## Cs5LiSe3 in P-62m, at 2 GPa
DFT-LDA results
calculated electronic band gap: 1.08 eV

## ordered Hf₀.₇₅Ti₀.₂₅O₂ in P2/m, P = 6 GPa
GW (G0W0@PBE) results
calculated electronic band gap: 4.14 eV

## Na6PBi in P-6m2, +2.25% biaxial strain in the (0001) plane
PBEsol0 results
calculated electronic band gap: 0.94 eV

## CoNiCuIn in F-43m
r²SCAN results
calculated electronic band gap: 0.00 eV

## Sc₂V₂CoCu in P4/mmm
vdW-DF-cx results
calculated electronic band gap: 0.00 eV

## WFeZn₂ in P4/mmm, in the CrFeZn₂ lattice
PW91 results
calculated electronic band gap: 0.00 eV

## PtNi₃GeSi₃ in Pm, biaxially strained by -1% in the (001) plane
GGA-PBE results
calculated electronic band gap: 0.00 eV

## In5GaSe6, sheet, +1.2% biaxial strain in its plane
DFT-LDA results
calculated electronic band gap: 1.44 eV

## ordered Sn₀.₃₁₂₅Ge₀.₆₈₇₅ in Pm, biaxially strained by +1.6% in the (001) plane
DFT-LDA results
calculated electronic band gap: 0.00 eV

## BiSbSeTe₂ in Cm, biaxially strained by +1.5% in the (001) plane
HSE06@PBE results
calculated electronic band gap: 0.60 eV

## cubic cesium lead trichloride
HSE06@PBE results
calculated electronic band gap: 2.48 eV

## NaNdS₂ in R3̄m
r2SCAN0+D4 results
calculated electronic band gap: 4.10 eV

## Cu2PF in R-3m, at 2 GPa
DFT-LDA results
calculated electronic band gap: 0.00 eV

## BP₂N in Pmm2
GGA-PBE results
calculated electronic band gap: 0.00 eV

## HfZrSi2O8 in I-4m2, +2% uniaxial strain along [001]
GGA-PBE results
calculated electronic band gap: 4.64 eV

## CsFeS₂ in Immm, uniaxially strained by +1.5% along [010]
r²SCAN results
calculated electronic band gap: 1.39 eV

## NiO (nickel monoxide) in Fm3̄m, biaxially strained by +0.8% in the (110) plane
DFT-LDA results
remark: not the ground state
calculated electronic band gap: 0.00 eV
expt.: unstrained NiO (rock salt, Fm-3m): band gap = 3.7 eV

## FeCoPt2 in I-4m2
GGA-PBE results
calculated electronic band gap: 0.00 eV

## cubic PbHfO3 in Pm-3m
HSEsol results
calculated electronic band gap: 3.42 eV
expt.: PbHfO3 (perovskite, Pbam): band gap = 3.4 eV (optical measurement)

## Cd5Pb3Te8 in Cm, on the lattice of Cd5Hg3Te8
HSE06@PBE results
calculated electronic band gap: 1.26 eV

## Ga5P2As3 in Imm2, -1% uniaxial strain along [010]
HSE06@PBE results
calculated electronic band gap: 1.81 eV
expt.: unstrained GaAs0.6P0.4 (alloy, F-43m): band gap = 1.91 eV (300 K)

## GeSi₂O₆ in C222, uniaxially strained by +1.6% along [001]
GGA-PBE results
calculated electronic band gap: 4.42 eV

## K₂AgSbBr₆ in Fm3̄m
GLLB-SC results
calculated electronic band gap: 1.56 eV

## Ta₂Co₃Ag in R3̄m
optB88-vdW results
calculated electronic band gap: 0.00 eV

## ordered Sn₀.₇₅Ge₀.₂₅O₂ in I4̄2m, biaxially strained by +2.4% in the (001) plane
r²SCAN results
calculated electronic band gap: 1.20 eV

## HgTiO₃ (mercury titanate) in R3̄c
HSE03 results
calculated electronic band gap: 2.58 eV

## BaHfTi₂O₇ in Imma, P = 4 GPa
HSE results
calculated electronic band gap: 4.13 eV

## Ti₅MoN₆ in C2/m, uniaxially strained by -2.4% along [001]
WC results
calculated electronic band gap: 0.00 eV

## KAgBr₂ in P3̄m1
HSE06@PBE results
calculated electronic band gap: 3.57 eV

## CaCdHg₆S₈ in P4̄2m
PBE0@PBE results
calculated electronic band gap: 1.67 eV

## TaNb₂PO₁₀ in Pm, in the TaNb₂VO₁₀ lattice
optB86b-vdW results
calculated electronic band gap: 1.13 eV

## ordered In₀.₅Ga₀.₂₅Al₀.₂₅Sb in Pmm2
HSE06@PBE results
calculated electronic band gap: 0.72 eV